Computed values

When Bi substituting for Sn (site 3 of 4) in Sn4Ge11Si (P3m1) (1 in 12) is calculated with r2SCAN, the a is 4.159 Å, the lattice parameter c is 27.59 Å, the mean distance between the dopant and its 4 nearest neighbours is 2.739 Å and the relative variation of the volume per atom is 0.896 %.
When TaWO4 (Pmn21) is calculated with r2SCAN, the a is 2.766 Å, the b is 9.934 Å, the lattice parameter c is 4.967 Å, the ρ_calc is 10.43 g/cm^3, the average nearest-neighbor distance ⟨d_NN⟩ is 1.979 Å and the minimum distance between any two atoms is 1.945 Å.
We ran PBEsol on Sn substituting for Al (site 3 of 5) in InAl5Sb6 (Pm) (1 in 10) and found that its a is 7.702 Å, its b is 4.440 Å, its lattice parameter c is 10.83 Å, its mean distance between the dopant and its 4 nearest neighbours is 2.867 Å and its relative variation of the volume per atom is 2.373 %.
When cesium hexafluorobromate (R3̄m) is calculated with r2SCAN, the a is 5.735 Å and the lattice parameter c is 15.52 Å.
We ran r2SCAN on the Si_{Ge} defect in K₄Au₇Ge₂ (potassium gold germanide) (R3̄m) (1 out of 4) and found that its a is 6.486 Å, its lattice parameter c is 27.90 Å, its mean distance between the dopant and its 4 nearest neighbours is 2.389 Å and its relative variation of the volume per atom is -1.160 %.
We ran r2SCAN on the P_{Se} defect in Cd₂Hg₂S₃Se (Pm) (1 out of 4) and found that its a is 5.970 Å, its b is 4.192 Å, its lattice parameter c is 8.396 Å, its mean distance between the dopant and its 4 nearest neighbours is 2.462 Å and its relative variation of the volume per atom is -0.974 %.
We ran r²SCAN+D3(BJ) on the Te_{Br} defect in AuSe₆Br₂ (P1̄) (1 out of 6) and found that its a is 4.395 Å, its b is 7.698 Å, its lattice parameter c is 7.988 Å, its mean nearest-neighbor distance d_NN of the dopant site is 2.654 Å and its relative variation of the volume per atom is 0.948 %.
We ran r2SCAN on ScVO3 (Pnma) and found that its a is 5.459 Å, its b is 7.399 Å, its lattice parameter c is 5.041 Å, its ρ_calc is 4.694 g/cm^3, its average nearest-neighbor distance ⟨d_NN⟩ is 1.984 Å and its minimum distance between any two atoms is 1.946 Å. When it is measured, a = 5.401, b = 7.501, c = 5.071 Å (295 K, on the paper's own axes).
We ran r2SCAN on the Os_{Fe} defect (site 2 of 4) in Fe₁₃Ge₃ (iron germanide) (Pm3̄m) (1 out of 26) and found that its a is 5.783 Å, its mean distance between the dopant and its 8 nearest neighbours is 2.509 Å and its relative variation of the volume per atom is 0.912 %.
We ran r2SCAN on marcasite FeS2 (Pnnm) and found that its a is 4.428 Å, its b is 5.401 Å, its lattice parameter c is 3.380 Å, its ρ_calc is 4.929 g/cm^3, its average nearest-neighbor distance ⟨d_NN⟩ is 2.213 Å and its minimum distance between any two atoms is 2.205 Å. In the lab, it shows a = 4.445, b = 5.425, c = 3.386 Å (diffraction, on the paper's own axes) and a density of 4.89 g/cm³ (marcasite, from specific gravity).
We ran PBEsol on the Sb_{Te} defect (site 3 of 4) in a sheet of Hf₅Se₆Te₄ (1 out of 8) and found that its a is 3.748 Å, its b is 16.47 Å, its vertical height h between the lowest and highest atoms is 3.844 Å, its mean distance between the dopant and its 3 nearest neighbours is 2.859 Å and its areal strain based on area per atom is -0.190 %.
We ran HSE06 on the Bi_{S} defect (site 2 of 2) in lanthanum sulfide (C2/m) (Bi doping level: 16.7%) and found that its a is 7.333 Å, its b is 12.87 Å, its lattice parameter c is 7.309 Å, its mean distance between the dopant and its 4 nearest neighbours is 3.409 Å and its relative variation of the volume per atom is 3.815 %.
When W₃MoS₆Te₂ (P6̄m2) is calculated with rev-vdW-DF2, the a is 3.254 Å and the lattice parameter c is 25.68 Å.
When the W-Fe-Al compound WFe₅Al₄ (P4/mmm) is calculated with PBEsol, the a is 2.876 Å, the lattice parameter c is 14.27 Å, the ρ_calc is 8.037 g/cm^3, the average nearest-neighbor distance ⟨d_NN⟩ is 2.470 Å and the minimum distance between any two atoms is 2.448 Å.
When Sn substituting for Al (site 1 of 2) in TiPd4Al3 (R-3m) (1 in 12) is calculated with r2SCAN, the a is 4.382 Å, the lattice parameter c is 21.43 Å, the mean distance between the dopant and its 8 nearest neighbours is 2.768 Å and the relative variation of the volume per atom is 1.719 %.
When ZrSn3S7Se (P3m1) is calculated with r²SCAN+D3(BJ), the a is 3.683 Å and the lattice parameter c is 23.82 Å.
We ran r2SCAN on the Ga_{Mg} defect (site 2 of 5) in Mg-In-Sn compound Mg₁₄InSn (P4/mmm) (1 out of 28) and found that its a is 6.310 Å, its lattice parameter c is 8.933 Å, its mean distance between the dopant and its 12 nearest neighbours is 3.121 Å and its relative variation of the volume per atom is -1.379 %.
When the Ni_{Zn} defect in chalcopyrite zinc germanium arsenide (Ni doping level: 10%) is calculated with r2SCAN, the a is 5.667 Å, the lattice parameter c is 11.13 Å, the mean distance between the dopant and its 4 nearest neighbours is 2.309 Å and the relative variation of the volume per atom is -0.837 %.
When As₂S₂O (C2) is calculated with rev-vdW-DF2 (remark: doubtful), the a is 9.962 Å, the b is 4.435 Å, the lattice parameter c is 5.540 Å and the O–neighbour distance averaged over the 2 closest atoms is 1.866 Å.
When the Pd-In compound PdIn (Pm3̄m) is calculated with r2SCAN, the a is 3.267 Å. Experimentally, it has a = 3.246 Å (CsCl type).
When Pb substituting for Al in YCuAl (P31m) (1 in 9) is calculated with r2SCAN, the a is 7.096 Å, the lattice parameter c is 3.996 Å, the mean distance between the dopant and its 12 nearest neighbours is 3.056 Å and the relative variation of the volume per atom is 1.612 %.
We ran r2SCAN on the Ge_{S} defect (site 2 of 2) in scandium(III) sulfide (Fddd) (1 out of 24) and found that its a is 7.449 Å, its b is 10.40 Å, its lattice parameter c is 22.18 Å, its mean distance between the dopant and its 4 nearest neighbours is 2.797 Å and its relative variation of the volume per atom is 0.543 %.
We ran r2SCAN on AgNiSO₄F (P1̄) and found that its a is 5.441 Å, its b is 5.526 Å and its lattice parameter c is 7.181 Å.
We ran r2SCAN on Au substituting for Pd in PdAl2 (Pnma) (1 in 8) and found that its a is 5.562 Å, its b is 4.109 Å, its lattice parameter c is 8.044 Å, its mean distance between the dopant and its 12 nearest neighbours is 2.863 Å and its relative variation of the volume per atom is 2.656 %.